optB88-vdW gives gallium monoarsenide an empirically estimated Vickers hardness of 5.671 GPa, a polycrystalline longitudinal sound velocity of 4.675 km s⁻¹, an isotropic aggregate V_S of 2.748 km s⁻¹ and a θ_D from the mean sound velocity of 313.7 K. As measured, it has a Knoop hardness of 750 kgf/mm² (300 K), a longitudinal speed of sound of 5.24 km/s, a transverse speed of sound of 3.35 km/s (single crystal, 300 K, piezoelectrically active shear mode) and a Debye temperature of 344 K (zincblende, 300 K).
MACE-MPA-0 (machine-learned potential) predicts that Sr3Hf2NbO9 (space group P4/mmm) has an elastic constant C44 of 68.81 GPa, a ν_H of 0.271, a polycrystalline longitudinal sound velocity of 6.466 km s⁻¹, an isotropic aggregate V_S of 3.625 km s⁻¹ and a θ_D from the mean sound velocity of 498.3 K.
AM05 gives K3Mo2O7Br (space group P6_3/mmc) a theoretical bandgap energy of 2.96 eV.
GFN1-xTB (tight binding) predicts that Si2GeSn (space group R3m) (+2.4% uniaxial strain along [1-100]) has a volume per atom of 25.3 Å3/atom.
DFT (PBEsol) gives monoclinic Sr2CaWO6 a volume per atom of 13.8 Å3/atom. In experiments on it, the volume is 13.84 Å³/atom (293 K, diffraction).
GLLB-SC gives Bi2Te2ClI (space group P3m1) a theoretical bandgap energy of 1.82 eV.
DFT (PBE) gives SrIn2Si2 (space group I4/mmm) a lowest optical phonon frequency at Γ (imaginary shown as negative) of 65.37 cm-1.
DFT (PBEsol) predicts that Ni3Al5 (space group P4/mmm) (-1% biaxial strain in the (001) plane) (remark: doubtful: the k-mesh, or the interpolation on it, may be too coarse) has a D(E) averaged from about 0.2 eV below to about 0.2 eV above E_F of 0.281 states/eV per atom.
SevenNet-0 (machine-learned potential) gives Co6PtPd (space group P4/mmm) a lowest optical phonon frequency at Γ (imaginary shown as negative) of 77.57 cm-1.
PET-OMat-S (machine-learned potential) predicts that Ge2SSe (space group R-3m) has a bulk elastic modulus of 57 GPa.
DFT (PBE) gives Ti2W2AlC3 (space group P3m1) (+2% uniaxial strain along [0001]) a D(E) averaged from about 0.4 eV below to about 0.4 eV above E_F of 0.303 states/eV per atom, a strain energy per atom of 4.356 meV/atom and a tension-positive uniaxial stress of 5.901 GPa.
DFT (PBE) predicts that Cd2SeS (space group P-4m2) (-0.75% biaxial strain in the (001) plane) has a unit cell dimension a of 4.245 Å, a c-axis lattice parameter of 6.113 Å, a ρ of 5.063 g/cm³, a mean NN distance of 2.595 Å, a minimum first-shell distance around Se of 2.658 Å and a longest Se bond length in the first coordination shell of 2.658 Å.